| Compound | Symmetry | System | experiment | Method | Remark | Result |
|---|---|---|---|---|---|---|
| rhombohedral Na3WO3F3 | R3 | [0001] axis strained uniaxially by +2.4% | - | DFT-r2SCAN | - | strain energy 1.346 meV per atom; axial stress under uniaxial loading (tensile positive) 1.379 GPa |
| Na2ThAs2 | P-3m1 | - | - | DFT-r2SCAN | without LO-TO splitting | highest phonon wavenumber at q = 0 (without LO–TO splitting) 199 cm-1 |
| tetragonal PtZnGe4N4 | P4_2/mcm | - | - | vdW-DF-cx | - | calculated energy gap 1.56 eV |
| rhombohedral Ta2BeCo3 | R-3m | - | - | DFT-HSE06 | - | C33 431.3 GPa; C44 83.70 GPa; VRH Poisson's ratio 0.310; longitudinal acoustic velocity (polycrystalline average) 5.539 km s⁻¹; transverse acoustic velocity vT in polycrystalline form 2.905 km s⁻¹; elastic Debye temperature θD 423.6 K |
| tetragonal NaLaSnO4 | P4/nmm | - | - | SOGGA11 | - | orientationally averaged electronic relative permittivity εr,∞ 3.908; directionally averaged long-wavelength refractive index 1.977; birefringence (ne − no) -0.085 |
| orthorhombic AgGaC4P2N2 | Cmm2 | - | - | AM05 | - | calculated min. direct gap 3.279 eV |
| monoclinic InGaAl4P2As4 | Cm | - | - | DFT-PBEsol | - | mean atomic volume 22.7 Å3/atom |
| tetragonal Rh3Pt | I4/mmm | - | - | DFT-PBEsol | - | electronic DOS in a window of about ±0.2 eV centered on the Fermi energy 1.456 states/eV per atom; average vF 4.114 10⁵ m/s; unscreened plasma energy averaged over polarisation directions 8.964 eV; basal-plane Drude plasma energy ħω_p 9.141 eV; unscreened plasma frequency along c 8.599 eV; directionally averaged resistivity–mean free path product 3.531 10⁻¹⁶ Ω m² |
| tetragonal Ti2MoAu | P4/mmm | - | - | DFT-PBEsol | - | lowest q = 0 optical phonon frequency ν_opt (minus sign if imaginary) 120.2 cm-1; phonon-induced electrical resistivity parallel to the basal plane at 300 K 26.99 μΩ-cm; phonon-limited electrical resistivity ρc at 300 K 25.71 μΩ-cm; dimensionless electron–phonon coupling λel-ph 0.506; 300 K electron mean free path 4.339 nm |
| tetragonal SrMgAgSn2 | I-4m2 | +3% strain along the [001] axis, no transverse cell relaxation | - | DFT-HSE06 | - | electronic DOS in a window of about ±0.2 eV centered on the Fermi energy 0.202 states/eV per atom; strain energy 7.028 meV per atom; axial stress under uniaxial loading (tensile positive) 2.665 GPa |
| orthorhombic ScGa2AlN4 | Pmm2 | - | - | DFT-r2SCAN | - | formation energy per atom -1.16 eV per atom |
| rhombohedral Ti2TaMo2 | R-3m | - | - | DFT-r2SCAN | - | resistivity ρ at 300 K 47.2 μΩ-cm |
| TaPtCuAl | F-43m | - | - | MS2 | doubtful: it includes the strain energy of another functional's geometry | formation energy per atom -0.42 eV per atom |
| rhombohedral Cd3Zn4S7 | R3m | - | - | PET-OMat-S (machine-learned potential) | - | formation energy per atom -0.72 eV per atom |
| trigonal GaAl3As2Bi2 | P3m1 | - | - | DFT-r2SCAN | - | calculated energy gap 0.00 eV |
| TaV3C4 | Pm-3m | - | - | PET-MAD-S 1.6 (machine-learned potential) | - | Hill shear modulus 149.2 GPa; polycrystalline Young's modulus (Hill) 373.0 GPa; highest Γ-point phonon frequency of the simulation cell 690.2 cm-1; ΔE_mix vs. Fm-3m TaC and Fm-3m VC 25.61 meV per atom; VRH Poisson's ratio 0.250; longitudinal acoustic velocity (polycrystalline average) 7.373 km s⁻¹ |
| monoclinic K2CoF2Br2 | C2/m | - | - | HISS | - | highest spin magnetic moment among all atomic sites 2.648 Bohr magnetons |
| tetragonal TaCuRhZn | I-4m2 | - | - | r2SCAN+rVV10 | - | mean atomic volume 14.0 Å3/atom |
| BaYZn | P4/mmm | - | - | DFT-r2SCAN | - | formation energy per atom -0.07 eV per atom |
| orthorhombic Sc2S2Se | Immm | - | - | DFT-HSE06 | without LO-TO splitting | highest phonon wavenumber at q = 0 (without LO–TO splitting) 330 cm-1 |
| Ga4PAs2Sb | I-4 | - | - | rSCAN | doubtful: it includes the strain energy of another functional's geometry | formation energy per atom -0.39 eV per atom |
| hexagonal Zr6HfAl | P-6m2 | - | - | optB88-vdW | - | electronic DOS in a window of about ±0.2 eV centered on the Fermi energy 0.818 states/eV per atom |
| Pt | - | - | - | DFT (LDA) | - | electronic DOS in a window of about ±0.4 eV centered on the Fermi energy 1.487 states/eV per atom |
| orthorhombic Ag3Sb | Pmmn | - | - | DFT-PBEsol | - | electronic DOS in a window of about ±0.2 eV centered on the Fermi energy 0.229 states/eV per atom |
| cubic MgYCo4 | F-43m | - | - | DFT-HSE06 | doubtful: the run may have ended in a false, metastable or unconverged electronic or spin state | C11 -239.9 GPa; C12 163.4 GPa; C44 -191.3 GPa |
| orthorhombic Mo5Ru3 | Cmmm | - | - | SCAN+rVV10 | - | formation energy per atom 0.17 eV per atom |
| TaTe4 | P4/mcc | -0.8% uniaxial strain along [001] | unstrained TaTe4 (P4cc): volume = 28.89 Å³/atom (diffraction) | optB88-vdW | - | mean atomic volume 30.9 Å3/atom |
| L12 TaIr3 | Pm-3m | - | - | DFT (LDA) | - | electronic DOS in a window of about ±0.2 eV centered on the Fermi energy 0.356 states/eV per atom; average vF 6.294 10⁵ m/s |
| monoclinic Na3LiB2F10 | C2/m | - | - | DFT-r2SCAN | - | highest Γ-point phonon frequency of the simulation cell 1089 cm-1 |
| InGa2AlP3Sb | Cm | - | - | PET-OMAD-S (machine-learned potential) | - | longitudinal acoustic velocity (polycrystalline average) 5.047 km s⁻¹; transverse acoustic velocity vT in polycrystalline form 2.776 km s⁻¹; elastic Debye temperature θD 322.1 K |
| Ba2Mg2P2O | I4/mmm | - | - | DFT-PBEsol | - | volumetric mass density 4.345 g/cc; mean distance to the closest neighbouring atom 2.506 Å; lattice parameter a 4.308 Å; length of lattice vector c 16.53 Å; mean bond length between the Mg site and its 2 nearest neighbours 2.154 Å |
| orthorhombic HfPt3Zr4N2 | Fmmm | - | - | MACE-MPA-0 (machine-learned potential) | doubtful: it relaxed to a cell whose proportions differ from the given one's by over 8% | mean atomic volume 16.6 Å3/atom |